Simulation summary

r²SCAN+D4 gives Al$_{2}$GaInSb$_{4}$ (No. 25) (external pressure of 1 GPa) a calculated electronic band gap of 0.8 eV.

r²SCAN gives Ge2ZrTiO6 (I4mm) a calculated electronic band gap of 1.8 eV.

In experiments on unstrained AgF2 (alpha-AgF2, Pbca), the band gap is 2.2 eV (ceramic, spectroscopic ellipsometry). rev-vdW-DF2 predicts that alpha-AgF$_{2}$ (No. 61) (-3% strain along the [100] axis, no transverse cell relaxation) has a calculated electronic band gap of 0.0 eV.

Measurements on unstrained HfO2 (P21/c) find a band gap of 5.9 eV. HSE06@PBE predicts that anatase HfO2 (I41/amd) (-1% biaxial strain in the (001) plane) has a calculated electronic band gap of 6.4 eV.

PBE+D3(BJ) predicts that GaAlAs2 (Cm) (R3m order) has a calculated electronic band gap of 0.6 eV.

As measured, SiO2 (amorphous, fused silica) has a band gap of 8.9 eV. mBJ gives beta-cristobalite SiO2 (I-42d) a calculated electronic band gap of 8.8 eV.

PBE0+D3(BJ)-ATM gives Ti$_{2}$SnBa$_{3}$O$_{9}$ (No. 123) (biaxially strained by +1% in the (100) plane) a calculated electronic band gap of 3.9 eV.

r²SCAN gives CaMnFeP2 (I-4m2) (+2% biaxial strain in the (001) plane) a calculated electronic band gap of 0.0 eV.

HSE gives TiFeCu$_{2}$Se$_{4}$ (No. 121) a calculated electronic band gap of 1.6 eV.

revPBE predicts that ZrSiC$_{2}$ (No. 156) has a calculated electronic band gap of 1.1 eV.

Experiment gives WTe2 (1T' monolayer, Pmn21) a band gap of 0.06 eV (monolayer, film, doped, ARPES). GW (G0W0 from PBE) predicts that WTe2 (R3m) has a calculated electronic band gap of 1.1 eV.

In experiments on TaBiO4 (P-1), the band gap is 3.06 eV (powder, UV-vis diffuse reflectance). HSE gives TaBiO$_{4}$ (No. 65) a calculated electronic band gap of 3.0 eV.